DFT results

Formula & Space group & System & Method & Remark & Result & measured \\
\hline
Ta2N & P-31m & - & PET-OMat-S (machine-learned potential) & - & formation enthalpy -0.9 eV atom⁻¹ & formation enthalpy = -270.7 kJ/mol (298.15 K, combustion bomb calorimetry) \\
CaAgZnAl2 & Imm2 & on the lattice of SrAgZnAl2 & DFT-r2SCAN & - & DOS near E$_F$ (about ±0.2 eV) 0.432 states/eV per atom; Drude plasma energy ħω_p averaged over directions 6.053 eV; directionally averaged resistivity–mean free path product 11.80 10⁻¹⁶ Ω m² & - \\
tetragonal Al$_3$As$_2$CuSe$_2$ & P$\bar{4}$m2 & - & DFT-HSE06 & - & calculated energy band gap 2.1 eV & - \\
trigonal scandium aluminum nitride ScAlN$_2$ & P3m1 & -1.6% biaxial strain in the (0001) plane & MS0 & - & average volume per atom 12 Å³ per atom & - \\
rhombohedral lead germanide Pb$_2$Ge$_3$ & R$\bar{3}$m & - & PET-MAD-S 1.6 (machine-learned potential) & doubtful: it relaxed to a cell whose proportions differ from the given one's by over 8% & elastic stiffness constant C$_{44}$ 13.50 GPa; VRH Poisson's ratio 0.370; longitudinal sound velocity v$_l$ (polycrystalline) 2.877 km/s; S-wave velocity of the polycrystalline material 1.307 km/s; Debye temperature derived from elastic moduli 141.5 K & - \\
rhombohedral intermetallic SrCaRh$_3$Zn & R3m & - & PBEsol+DMFT & - & largest screened d-shell local moment in the paramagnetic phase 0.115 μB; largest instantaneous d-shell moment m$_{inst}$ 1.079 μB; quasiparticle mass renormalisation 1.212 & - \\
monoclinic intermetallic RhPt$_5$ & C2/m & +2.4% uniaxial strain along [100] & DFT-HSE06 & - & DOS near E$_F$ (about ±0.2 eV) 1.270 states/eV per atom; strain energy 2.900 meV per atom; uniaxial stress σ (positive in tension) 1.804 GPa & - \\
BaZnBiH & P3m1 & - & LAK & - & average volume per atom 26 Å³ per atom & - \\
NaHS & I4/m & +2.4% biaxial strain in the (001) plane & evGW0@r²SCAN & - & calculated direct band gap 5.399 eV & - \\
In2SnS & R-3m & - & DFT-r2SCAN & - & lowest optical phonon frequency at Γ (imaginary shown as negative) 69.52 cm^-1 & - \\
D019 Ir$_3$Mo & - & +2.4% biaxial strain in the (11-20) plane, other dimensions held & MS2 & - & DOS near E$_F$ (about ±0.2 eV) 0.632 states/eV per atom & - \\
HfPdAl2 & P4/mmm & - & HISS & - & DOS near E$_F$ (about ±0.2 eV) 0.309 states/eV per atom; mean carrier speed at the Fermi energy 8.061 10⁵ m/s & - \\